Computed values

With DFT (PBE), we obtain for delta-niobium(III) nitride (remark: doubtful) an electronic density of states near the Fermi level (within about 0.2 eV) of 0.452 states/eV per atom.
Calculations on rock salt hafnium(III) nitride in Fm-3m, no. 225 with DFT-LDA yield an electronic density of states near the Fermi level (within about 0.2 eV) of 0.285 states/eV per atom, an avg. Fermi velocity v_F of 11.56 10⁵ m/s, a modulus of rigidity (Hill average) of 176.8 GPa, a Young's modulus (Voigt–Reuss–Hill average) of 444.5 GPa, an elastic constant C11 of 685.7 GPa and an elastic constant C12 of 115.5 GPa. In experiments on it, the shear modulus is 141 GPa (isotropic average), the Young's modulus is 530 GPa (fcc), the C11 is 679 GPa (295 K, neutron scattering) and the C12 is 119 GPa (rock salt).
With PBE+D4, we obtain for AgCuAl2 in Pmm2 an electronic density of states near the Fermi level (within about 0.2 eV) of 0.239 states/eV per atom and an avg. Fermi velocity v_F of 8.526 10⁵ m/s.
Calculations on β-cobalt metal with DFT (PBEsol) yield an electronic density of states near the Fermi level (within about 0.2 eV) of 1.121 states/eV per atom, an avg. Fermi velocity v_F of 3.856 10⁵ m/s, a spin polarisation near the Fermi level of -73.17 %, a modulus of rigidity (Hill average) of 120.3 GPa, a Young's modulus (Voigt–Reuss–Hill average) of 311.0 GPa and an elastic constant C11 of 344.5 GPa. As measured, it has a Young's modulus of 199.7 GPa (β (fcc), 298 K) and a C11 of 225 GPa (298 K). As measured, Co (ε, hcp, P63/mmc) has a shear modulus of 77.3 GPa.
With r2SCAN+rVV10, we obtain for ZrWN2 in P-6m2, no. 187 an electronic density of states near the Fermi level (within about 0.2 eV) of 0.185 states/eV per atom and an avg. Fermi velocity v_F of 2.856 10⁵ m/s.
With r2SCAN meta-GGA, we obtain for HfZrTi2Si4 in Pm, no. 6 (+3% uniaxial strain along [001]) an electronic density of states near the Fermi level (within about 0.2 eV) of 0.295 states/eV per atom.
Calculations on In4PAsSb2 in R3m (-1.5% biaxial strain in the (0001) plane, other dimensions held) with DFT (PBE) (remark: doubtful) yield an electronic density of states near the Fermi level (within about 0.2 eV) of 0.047 states/eV per atom.
With optB88-vdW, we obtain for TaMoS3Se in P3m1, no. 156 (+1% biaxial strain in the (0001) plane) an electronic density of states near the Fermi level (within about 0.2 eV) of 0.451 states/eV per atom.
With DFT (PBEsol), we obtain for NbMnPb2Si2 in C2/m, no. 12 an electronic density of states near the Fermi level (within about 0.2 eV) of 0.614 states/eV per atom, a spin polarisation near the Fermi level of -22.83 % and a highest spin magnetic moment among all atomic sites of 3.412 Bohr magnetons.
With DFT (PBEsol), we obtain for TaVS5 in Pm, no. 6 an electronic density of states near the Fermi level (within about 0.2 eV) of 0.499 states/eV per atom.
With DFT (PBEsol), we obtain for NiCu2Al in P2/m, no. 10 an electronic density of states near the Fermi level (within about 0.2 eV) of 0.442 states/eV per atom and an avg. Fermi velocity v_F of 5.481 10⁵ m/s.
Calculations on Mn6AlGaC2 in Fm-3m, no. 225 (spins alternating (111) planes) with DFT (PBE) yield an electronic density of states near the Fermi level (within about 0.2 eV) of 0.776 states/eV per atom, a highest spin magnetic moment among all atomic sites of 1.612 Bohr magnetons and a total energy relative to the ferromagnetically initialized calculation of 2.72 meV per Mn atom.
Calculations on TaNb2C3 in P-6m2, no. 187 with DFT-LDA yield an electronic density of states near the Fermi level (within about 0.2 eV) of 0.842 states/eV per atom.
Calculations on ZrVW in Imma, no. 74 (+1.2% biaxial strain in the (010) plane) with DFT (PBE) yield an electronic density of states near the Fermi level (within about 0.2 eV) of 1.239 states/eV per atom, an elastic strain energy of 3.776 meV atom⁻¹ and a mean in-plane stress σ_∥ (positive = tensile) of 2.777 GPa.
Calculations on CdZnSeTe in R3m, no. 160 with DFT (PBEsol) yield an electronic density of states near the Fermi level (within about 0.2 eV) of 0.330 states/eV per atom and an avg. Fermi velocity v_F of 5.357 10⁵ m/s.
Calculations on Ti4InAlO2 in P-6m2, no. 187 with r2SCAN meta-GGA yield an electronic density of states near the Fermi level (within about 0.2 eV) of 0.620 states/eV per atom.
Calculations on CrCoNi2B4 in Pm, no. 6 with r2SCAN meta-GGA yield an electronic density of states near the Fermi level (within about 0.2 eV) of 0.477 states/eV per atom.
With DFT (PBE), we obtain for ZrMg2 in Fd-3m, no. 227 (on the lattice of CeMg2) an electronic density of states near the Fermi level (within about 0.2 eV) of 1.901 states/eV per atom.
Calculations on PdFe in Pm-3m, no. 221 with r2SCAN meta-GGA (remark: not the ground state) yield an electronic density of states near the Fermi level (within about 0.2 eV) of 1.055 states/eV per atom, an avg. Fermi velocity v_F of 3.333 10⁵ m/s, a spin polarisation near the Fermi level of -76.44 % and a highest spin magnetic moment among all atomic sites of 3.304 Bohr magnetons. When PdFe (CuAuI type, P4/mmm) is measured, the ordered moment is 2.85 μB (for Fe).
Calculations on Hf2NbO6 in P-3m1, no. 164 with PW91 (remark: doubtful: the average over energy may be far from the value at the Fermi level itself, and can even change the other way) yield an electronic density of states near the Fermi level (within about 0.2 eV) of 0.699 states/eV per atom.
Calculations on Cu5Co3 in P-6m2, no. 187 with r2SCAN meta-GGA yield an electronic density of states near the Fermi level (within about 0.2 eV) of 0.572 states/eV per atom, a spin polarisation near the Fermi level of -49.77 % and a highest spin magnetic moment among all atomic sites of 1.874 Bohr magnetons.
With AM05, we obtain for rhombohedral elemental bismuth (remark: doubtful) an electronic density of states near the Fermi level (within about 0.2 eV) of 0.069 states/eV per atom.
Calculations on AgCuSn in I4mm, no. 107 (at 8 GPa) with r2SCAN meta-GGA yield an electronic density of states near the Fermi level (within about 0.2 eV) of 0.255 states/eV per atom and an avg. Fermi velocity v_F of 10.94 10⁵ m/s.
Calculations on SrNbBiS6 in P312, no. 149 with RPBE yield an electronic density of states near the Fermi level (within about 0.2 eV) of 0.440 states/eV per atom.
With DFT (PBEsol), we obtain for L12 FePt3 (remark: not the ground state; doubtful) an electronic density of states near the Fermi level (within about 0.2 eV) of 1.155 states/eV per atom.
Calculations on Fe2Pt3Ni3 in Pmm2, no. 25 (+0.8% biaxial strain in the (001) plane) with DFT (PBEsol) (remark: doubtful) yield an electronic density of states near the Fermi level (within about 0.2 eV) of 0.777 states/eV per atom.
Calculations on a sheet of NbWS4 (+2% uniaxial strain in its plane, at right angles to a shortest lattice vector, other dimensions held) with DFT (PBE) yield an electronic density of states near the Fermi level (within about 0.2 eV) of 0.439 states/eV per atom.
With DFT (PBEsol), we obtain for MnSnSe3 in R3, no. 146 (+2% uniaxial strain along [0001]) an electronic density of states near the Fermi level (within about 0.2 eV) of 0.408 states/eV per atom, a spin polarisation near the Fermi level of 8.63 % and a highest spin magnetic moment among all atomic sites of 3.927 Bohr magnetons.
With r2SCAN meta-GGA, we obtain for zinc blende tantalum(III) nitride an electronic density of states near the Fermi level (within about 0.2 eV) of 0.597 states/eV per atom and an avg. Fermi velocity v_F of 3.937 10⁵ m/s.
With DFT (PBE), we obtain for FeAl (iron monoaluminide) in Pm-3m, no. 221 (+1% biaxial strain in the (110) plane) an electronic density of states near the Fermi level (within about 0.2 eV) of 1.089 states/eV per atom, an avg. Fermi velocity v_F of 3.133 10⁵ m/s, a spin polarisation near the Fermi level of -74.42 % and a highest spin magnetic moment among all atomic sites of 0.742 Bohr magnetons. Experiment gives unstrained FeAl (Pm-3m) an ordered moment of 0 μB (for Fe).
With RPBE, we obtain for VFe5Sn2Ge2 in Cm (remark: doubtful) an electronic density of states near the Fermi level (within about 0.2 eV) of 0.538 states/eV per atom, a spin polarisation near the Fermi level of 14.55 % and a highest spin magnetic moment among all atomic sites of 2.295 Bohr magnetons.
Calculations on hcp metallic silver (started as hcp) with revPBE yield an electronic density of states near the Fermi level (within about 0.2 eV) of 0.283 states/eV per atom.